orthorhombic AgCNS / LDA / calculated largest energy gap near the Fermi level 1.978 eV / calculated E_gap (HOMO-LUMO) 1.978 eV [experimental value: AgCNS (C2/c): band gap 3.4 eV (powder, nanostructure, diffuse reflectance)]
Fe3NiN in Pm-3m / LDA / net magnetic moment μ 1.57 μB/atom [experimental value: saturation moment per atom 1.43 μB (powder)]
Fe5CoNi2 in P2/m, monoclinic, long dopant–dopant distance / r²SCAN / closest separation of the Co atom pair 4.011 Å
YNiF5 in C2/c, monoclinic, (110) face, 10.1 Å thick film / r²SCAN (remark: not the ground state) / electron affinity (EA) 5.18 eV
MoZn3 in P63/mmc, hexagonal, (0001) face, 15.5 Å thick film / r²SCAN / calculated E_gap 0.00 eV
InGa5AlSb7 in Cm, monoclinic, neutral missing Sb atom (site 7 of 7), 28-atom simulation cell, with respect to the elemental phases / r2SCAN+SOC (remark: doubtful: it includes the strain energy of another functional's geometry) / ΔEf 3.12 eV
CaAg5 in F-43m, cubic, neutral missing Ag atom (16-fold site), 24-atom supercell / HSE06 (remark: doubtful: a label or description may not fit the structure that was computed) / electronic density of states near the Fermi level (within about 0.4 eV) 0.286 states/eV per atom
Mg2ZnCd2HgTe6 in Cm, monoclinic / r²SCAN / volume per atom 33.7 Å³ per atom
In8Te2Se3S3 in Pm, monoclinic / DD-r2SCANH / calculated largest energy gap near the Fermi level 1.592 eV / calculated E_gap (HOMO-LUMO) 1.592 eV
Pt2AgSe4 in I41/amd, tetragonal, P on the Se site, sublattice concentration 1/16 / HISS / electronic density of states near the Fermi level (within about 0.4 eV) 0.381 states/eV per atom
TaWS4 in R3m, rhombohedral, Bi on the S site (site 4 of 4), sublattice concentration 1/16 / rVV10 / electronic density of states near the Fermi level (within about 0.4 eV) 0.302 states/eV per atom
YAlO3 perovskite, C on the O site (5-fold site), sublattice concentration 1/24 / AM05 / total magnetic moment per cell 2 μ_B / highest spin magnetic moment among all atomic sites 1.098 μ_B
Zn2TaNb3N8 in R-3m, rhombohedral / mBEEF (remark: doubtful: the cell and its end members may not have kept one structure) / alloy formation enthalpy from the Fd-3m parent compounds ZnTa2N4 and ZnNb2N4 0.222 meV/atom
Pd8SbP2 in C2/m, monoclinic, (100) face, 10.6 Å thick film / PBEsol (remark: doubtful: this method may have relaxed the cell to another structure than the given one) / E_vac − EF 4.80 eV
Ca2LaCu in P4mm, (110) surface, 10.2 Å film / vdW-DF3-opt1 (remark: doubtful: it includes the strain energy of another functional's geometry) / surface energy per unit area 0.70 J/m2
ScCoCuIn in F-43m, cubic, (110) face, 8.8 Å thick film / HSE06 (remark: doubtful: it includes the strain energy of another functional's geometry) / surface energy per unit area 1.63 J/m2
Ca2IrPdZn in Imm2, (100) surface, 8.3 Å film / r²SCAN / mean distance to the closest neighbouring atom 2.625 Å / film thickness measured between the outermost atomic centers 6.332 Å / minimum atomic pair distance r_min 2.428 Å
Y3RhAl3Sn2 in P-62m, hexagonal / SevenNet-0 (machine-learned potential) / modulus of rigidity (Hill average) 19.05 GPa / aggregate Young's modulus Y (VRH) 52.42 GPa / stiffness matrix element C11 81.54 GPa / stiffness matrix element C12 59.37 GPa / stiffness matrix element C13 58.94 GPa / stiffness matrix element C33 128.9 GPa
Sr4ZnIn, (110) film, about 8 Å thick / r²SCAN / electronic density of states near the Fermi level (within about 0.2 eV) 0.851 states/eV per atom
TaAsTe in Immm, orthorhombic, (001) face, 19.3 Å thick film / HSE06 / calculated E_gap 0.00 eV
HfMoN2 in Pnma, orthorhombic, (010) face, 7.5 Å thick film / HSE06 (remark: doubtful: it includes the strain energy of another functional's geometry) / surface energy per unit area 2.46 J/m2
BaWN3 in P1, triclinic, neutral missing Ba atom (site 1 of 2), 30-atom supercell / r2SCAN+rVV10 / highest spin magnetic moment among all atomic sites 0.224 μ_B
Ag5Al in P4/mmm, tetragonal, neutral missing Ag atom (site 2 of 3), Ag-rich limit, 24-atom supercell / AM05 (remark: doubtful: it includes the strain energy of another functional's geometry) / ΔEf 1.17 eV
Sc5RuAl4 in P4/mmm, tetragonal / PBEsol / K0 94 GPa